{"formula": "amorphous multicomponent oxide with In, Ga and Zn cations in a mole ratio of 5:1:3", "case": "O atom (bonded to 1 In, 1 Ga and 2 Zn at 1.86 to 2.35 Å) (the higher in coupling of 2 such), quenched sample no. 1, free of defects", "xc": "HSE06 on r2SCAN geometries", "remark": "such values missed their lab check; a learned potential made the glass", "NQCC C_Q for ¹⁷O [MHz]": 2.05}
{"formula": "bare Co(0001) surface", "case": "reaction MoCl5 → MoCl4* + Cl* (dissociative adsorption), surface cell area 0.84 nm²", "xc": "r2SCAN+rVV10", "remark": "the saddle covers only a later part of the step; the saddle may be that of another motion", "Bader charge on the reacting Co atom in the transition state [e]": 0.14, "Bader charge on the reacting Mo atom in the transition state [e]": 1.35, "Bader charge on the reacting Cl atom in the transition state [e]": -0.56}
{"formula": "tetragonal (P42/nmc) Hf0.5Zr0.5O2 co-doped with Al on 12.5% and Ce on 6.25% of the cation sites, with compensating vacancies on 3.12% of the O sites", "case": "zero stress, one Hf13Zr13Al4Ce2O62 special quasirandom structure (SQS)", "xc": "r2SCAN+rVV10", "remark": "the tetragonal cell is distorted, and is tetragonal only on average", "average Z*_Born(Al) [e]": 3.15, "average Z*_Born(Hf) [e]": 5.17, "average Z*_Born(Zr) [e]": 5.27, "average Z*_Born(Ce) [e]": 5.32, "average Z*_Born(O) [e]": -2.56}
{"formula": "CH3CHC(O)CHCHCHCH* + O* → CH3CHC(O)CHCHCHC* + OH* on Ir(111)", "xc": "r2SCAN+rVV10//rev-vdW-DF2", "remark": "the same calculation in rev-vdW-DF2 missed its lab check", "activation energy relative to the separately adsorbed reactants [eV]": 1.48}
{"formula": "the gas-phase reaction In(nPr)Cl2 → InHCl2 + propene", "xc": "ωB97M(2)//PBE0-D3(BJ)", "remark": "not checked against measurements", "enthalpy of activation at 298 K (one step) [kJ mol⁻¹]": 189.6}
{"formula": "reaction TiCpCl2* → TiCl2* + (Cp)* on Al-terminated γ-TiAl(110)", "xc": "rev-vdW-DF2", "Ti–C distance in the transition state, breaking bond [Å]": 3.68, "magnitude of the imaginary frequency at the transition state in the rigid-slab approximation [cm-1]": 14, "Bader charge on the adsorbate in the transition state (net) [e]": -1.29, "zero-point energy correction to the forward activation energy [eV]": -0.07}
{"formula": "Cl-atom loss on electron ionization of gaseous HfCl3(OSiH3) (products: HfCl2(OSiH3)⁺ + Cl + 2 e⁻)", "xc": "r2SCAN-D4//ωB97X-D3(BJ)", "remark": "not checked against measurements", "thermodynamic threshold (T = 0 K) [eV]": 12.58}
{"formula": "Rh(CH3C(O)CC(CH3)O)(CO)2 adsorbed on RhAl(110) terminated by both Al and Rh atoms", "xc": "rev-vdW-DF2", "shortest Rh-Al distance (adsorbate Rh, surface Al) [Å]": 2.37, "minimum Rh-Rh bond length between adsorbate and surface [Å]": 2.86, "shortest O-Al distance (adsorbate O, surface Al) [Å]": 1.83, "shortest C-Rh distance (adsorbate C, surface Rh) [Å]": 2.02, "maximum Rh-C bond length within the adsorbate [Å]": 2.35, "length of the longest C-C bond within the adsorbed species [Å]": 1.51}
{"formula": "Ta at the coincidence interface of Cu(111) with Ru(0001)", "case": "substituting on the most compressed Cu site, one solute atom per 0.72 nm², matched at 13:12 surface cells, rotated by 16.1°, Ru strained by -2.7% and -2.7%", "xc": "r2SCAN", "remark": "not checked against measurements; an idealized interface, with no sites tried inside the Ru", "dopant or impurity segregation energy, bulk Cu substitutional site as zero (negative if trapped) [eV]": -0.16}
{"formula": "amorphous InGaZnO4 (cooled at 270 K/ps)", "case": "O atom (bonded to 2 In, 1 Ga and 1 Zn at 1.89 to 2.29 Å), defect-free, quenched sample 3", "xc": "r2SCAN", "remark": "such values missed their lab check; a learned potential made the glass; the sign means little, as η is near 1", "NQCC C_Q for ¹⁷O [MHz]": 2.26, "asymmetry ηQ of the quadrupole coupling tensor": 0.92}
{"formula": "isolated system of one neutral gallium atom and one neutral osmium atom", "case": "lowest electronic state located, positive if the negative end points away from Os", "xc": "scalar-relativistic r2SCAN", "dipole moment at R = 0.8 Å [D]": 1.62, "dipole moment at R = 0.9 Å [D]": 1.47, "dipole moment at R = 1 Å [D]": 1.23, "dipole moment at R = 1.1 Å [D]": 1.04, "dipole moment at R = 1.2 Å [D]": 0.97, "dipole moment at R = 1.3 Å [D]": 0.97}
{"formula": "beta-Ga2O3", "sg": "C2/m", "case": "F on O's site next to a vacancy of Ga, charge +1, spin 3/2, on the Ga site with 4 O at a mean 1.84 Å and the O site with 3 Ga at a mean 1.91 Å, about Cs symmetry", "xc": "PBEsol on HSE06 geometries", "remark": "the ground state is unsure", "spin population summed over all F atoms [electrons]": 0.00, "spin population summed over all Ga atoms [electrons]": -0.04, "spin population summed over all O atoms [electrons]": 3.04}
{"formula": "Ir adatom at a close-packed Rh(100) step", "xc": "transition-state theory on r2SCAN+rVV10 with PBEsol's prefactor", "remark": "this method missed its lab check on barriers; the program warned about an electronic state; the slab's magnetism may be an artefact; the prefactor is assumed, and may be tenfold off", "push-out rate per path for descending the step at 25 °C [s⁻¹]": 0.0033, "push-out rate per path for descending the step at 100 °C [s⁻¹]": 3.1, "push-out rate per path for descending the step at 250 °C [s⁻¹]": 7800, "push-out rate per path for descending the step at 400 °C [s⁻¹]": 590000}
{"formula": "gaseous Al(C2H5)2(CH3O)", "xc": "PBE0-D3(BJ)", "Al-C bond length (central atom to ligand) [Å]": 1.954, "Al-O bond length (central atom to ligand) [Å]": 1.697, "IAO atomic charge at the Al center [e]": 1.23, "partial atomic charge of the central Al by Bader partitioning [e]": 2.34}
{"formula": "TiO2 in the rutile structure", "case": "(111) film with in-plane lattice parameters fixed to those of RhO2, C2/m symmetry, ideal rutile axes ordered a ≤ b", "xc": "r2SCAN+rVV10", "remark": "not checked against measurements; its symmetry isn't settled", "lattice parameter a [Å]": 4.533, "unit-cell edge length b [Å]": 4.533, "lattice parameter c [Å]": 2.980, "formula-unit volume [Å³]": 30.61, "largest departure of a unit-cell angle from 90° [degrees]": 1.5}
{"formula": "layered hexagonal (held flat) Al0.83Sc0.17N with In on 4.17% of the cation sites", "case": "stress-free, one quasi-random Al38Sc8In2N48 cell", "xc": "HSE06 on r2SCAN+rVV10 geometries", "remark": "this method missed its lab check", "calculated E_gap (counting any defect levels) [eV]": 3.52}
{"formula": "D0a TaNi3", "case": "axes a < c < b", "xc": "r2SCAN", "lattice parameter a [Å]": 4.207, "cell parameter along the b axis [Å]": 5.060, "lattice parameter c [Å]": 4.506, "measured": "a = 4.25, b = 5.114, c = 4.542 Å (diffraction, on the paper's own axes)"}
{"formula": "a-SiC:H with 42 at.% H (modeled as Si40C44H60)", "case": "reaction Si-CH3 + HF → Si-F + CH4 of one molecule with one Si-CH3 bond, at one 1.88 Å bond picked for a low transition state, with the attacked Si bonded to 2 C and 2 Si, and the leaving C to 3 H and 1 Si at angles of 108°, 109° and 114° to the bond", "xc": "r2SCAN+rVV10", "remark": "the glass is a bond-switching model", "calculated HOMO–LUMO gap at Γ of the initial molecule-free cell [eV]": 2.84, "calculated zone-centre energy gap of the cell before the neighbouring molecule reacts [eV]": 2.86, "calculated E_LUMO − E_HOMO at Γ for the TS cell [eV]": 2.87, "calculated Eg(Γ) of the product cell [eV]": 2.95}
{"formula": "hydroxylated m-HfO2(-111) (2.3 terminal OH nm⁻², 2.3 bridging OH nm⁻²)", "case": "reaction O-H* + O-Hf(OH)3* → (O)2Hf(OH)2* + H2O (condensation; following O-H* + HfCl4 → O-HfCl3* + HCl and then O-HfCl3* + H2O → O-HfCl2(OH)* + HCl and then O-HfCl2(OH)* + H2O → O-HfCl(OH)2* + HCl and then O-HfCl(OH)2* + H2O → O-Hf(OH)3* + HCl; the grafted Hf is bonded to two O and one OH of the surface), surface cell area 1.31 nm²", "xc": "rev-vdW-DF2//r2SCAN+rVV10", "remark": "not checked against measurements", "activation energy Ea [eV]": 0.83, "reverse activation energy from the adsorbed products [eV]": 0.17, "energetic span of the reaction path, desorption included (largest rise from any state to a later one) [eV]": 1.72}
{"formula": "vacant O site near the interface of the HfO2/SiO2 stack on the (001) face of Si", "case": "1.1 Å into the amorphous HfO2 from interface 2, the first interface of SiO2 with HfO2, total charge 0, reaction: the O vacancy + H2 → 2 H on its cations", "xc": "r2SCAN", "remark": "one path at one site in one model; the start was held apart, and is no minimum; the H2 is bound to the site; not checked against measurements", "EIS − E(site⁰) − E(H2, gas) [eV]": 0.70}
{"formula": "gas-phase reaction La(OMe)3 + NH3 → La(NH2)(OMe)2 + MeOH", "xc": "ωB97M(2)//PBE0-D3(BJ)", "remark": "not checked against measurements", "ΔrH(298 K) [kJ mol⁻¹]": 87.1}
{"formula": "otherwise H-covered 4H-SiC(000-1)", "case": "reaction SiH2Cl2(g) → SiH2Cl* + Cl* (dissociative adsorption) at two neighbouring top atoms (bare C and bare C), surface cell area 0.98 nm²", "xc": "r2SCAN+rVV10", "remark": "its electronic state is in doubt", "Bader charge on the reacting Si atom in the transition state [e]": 2.80, "Bader charge on the reacting Cl atom in the transition state [e]": -0.72}
{"formula": "amorphous multicomponent oxide with In, Ga and Zn cations in a mole ratio of 1:1:2", "case": "Zn atom (neighbours O at 1.89, 1.94, 2.03 and 2.22 Å; nearest metal Ga at 3.22 Å; 2.47 Å from the defect) at interstitial H (charge +1; as a hydroxyl; nearest metals In at 2.5 Å, Zn at 2.5 Å, Zn at 2.5 Å, Ga at 2.9 Å and In at 3.2 Å)", "xc": "HSE06 ΔSCF on r2SCAN geometries", "remark": "not checked against measurements; a learned potential made the glass; without the cell's charged background, about 0.2 eV higher per unit of positive charge", "EB(Zn 2p) − ⟨EB(Zn 2p, defect-free film)⟩ [eV]": 0.63}
{"formula": "(0001)-oriented beta-Si3N4 with surface concentrations of 6.0 NH2/nm2 and 6.0 NH/nm2", "case": "reaction N-H* + SiHCl3 → N-SiCl3* + H2 (first ligand exchange), 1.50 nm² surface cell", "xc": "rev-vdW-DF2//r2SCAN+rVV10", "remark": "not checked against measurements", "energy change on reactant adsorption (adsorbed minus separated) [eV]": -0.55, "final-state energy with the by-product desorbed, referenced to the isolated reactants [eV]": -1.06, "ΔE (separated reactants → adsorbed products, before desorption) [eV]": -1.14, "desorption energy of the gas-phase product [eV]": 0.07}
{"formula": "Ge", "sg": "Fd-3m", "case": "under a constant hydrostatic pressure of 4 GPa", "xc": "r2SCAN", "lattice parameter a [Å]": 5.587}
{"formula": "amorphous In2O3", "case": "reaction In-O + H2O → In-OH + H-O of one molecule with one In-O bond, at one 2.23 Å bond picked as typical, with the attacked In bonded to 6 O, and the leaving O to 4 In at angles of 101°, 103° and 114° to the bond", "xc": "r2SCAN on r2SCAN+rVV10 geometries", "remark": "barely checked against measurements; a learned potential made the glass; other bonds change too; probably about 0.2 eV too low, to judge by coupled cluster on molecules; the search is unsure in glasses with a metal; includes the molecule's move from another atom, where it may react more easily", "E_act with respect to the molecule's most favorable state next to the bond [eV]": 1.32}
{"formula": "HfO2 on Al2O3 (both amorphous)", "case": "Hf atom (bonded to 1 H at 1.98 Å and 6 O at 2.03 to 2.30 Å; bonded to the added H; 5.7 Å into the amorphous HfO2 from the interface) at interstitial H (charge -1; 4.2 Å into the amorphous HfO2 from the interface) in a stack", "xc": "r2SCAN ΔSCF on HSE06 geometries", "remark": "atoms' shifts narrowly missed their lab check; one small model of the interface; includes a wider rearrangement of the stack; the frozen core made Hf's shifts 21% too large in test molecules", "ΔBE(Hf 4f) vs. the interior mean of defect-free amorphous HfO2 [eV]": -0.53}
{"formula": "ordered Hf0.5Zr0.5O2", "sg": "Pc", "case": "complex of a N substitutional on O and a Ga substitutional on Hf, polar orthorhombic phase, Hf and Zr in alternate (001) planes, charge +2, at a 4-fold site of O, C1 symmetry, local vibrational mode: the only one", "xc": "RPBE at r2SCAN's lattice", "remark": "its lab check passed, but had no case like this", "harmonic vibrational wavenumber [cm-1]": 918}
{"formula": "amorphous Ga-Zn oxide (Ga:Zn = 5:1)", "case": "O atom (bonded to 3 Ga; 2.73 Å from the defect) at an O vacancy holding one H (charge +1; as H on metal; the missing O was bonded to 3 Ga; nearest metals Ga at 1.8 Å, Ga at 2.0 Å, Ga at 2.0 Å, Zn at 3.2 Å and Ga at 3.4 Å)", "xc": "HSE06 on r2SCAN geometries", "remark": "such values missed their lab check; a learned potential made the glass; includes a lasting rearrangement of the glass", "NQCC C_Q for ¹⁷O [MHz]": 5.83}
{"formula": "bare RuAl(110)", "case": "surface Ru atom (bonded to 6 Al and 4 Ru, and to Cl of the adsorbate; level with the adsorbate-free surface's top heavy atom) beside intact adsorbed WOCl4, coverage 1.00 per nm²", "xc": "PBEsol ΔSCF on r2SCAN+rVV10 geometries", "remark": "its lab check passed, but had no case like this; its calibration, in a metal, may not carry over; at best metastable, as a reacted form is lower", "Ru 3d5/2 XPS peak position on a Fermi-referenced binding-energy scale calibrated with one measured line [eV]": 278.60}
{"formula": "bare Cu(111) surface", "case": "reaction C2F3O2* → CF3* + CO2 at a full inhibitor layer of CF3COOH (bound by CF3COOH → C2O2F3* + ½ H2; 6.1 per nm²), 1.48 nm² surface unit cell", "xc": "rev-vdW-DF2//r2SCAN+rVV10", "remark": "r2SCAN+rVV10 missed its lab check on layers' densities and losses; other bonds change too; the gaseous product is hardly bound there", "reaction energy to the adsorbed products [eV]": 2.15}
{"formula": "amorphous indium zinc oxide with an atomic In:Zn ratio of 1:1", "case": "In atom (neighbours O at 2.06, 2.14, 2.15, 2.22 and 2.24 Å; nearest metal Zn at 2.90 Å; 3.84 Å from the defect) at interstitial H (charge 0; as H on metal; nearest metals Zn at 1.8 Å, Zn at 1.8 Å, Zn at 2.9 Å, Zn at 3.1 Å and In at 3.6 Å)", "xc": "LAK on r2SCAN geometries", "remark": "a learned potential made the glass; the isotropic part lacks core polarization; this form is never the stable one in HSE06", "¹¹⁵In isotropic hyperfine coupling constant [MHz]": -77.6, "¹¹⁵In HFCC (smallest-magnitude principal component) [MHz]": -76.0, "¹¹⁵In HFCC (intermediate-magnitude principal component) [MHz]": -77.4, "largest-magnitude principal value of the ¹¹⁵In hyperfine tensor [MHz]": -79.5}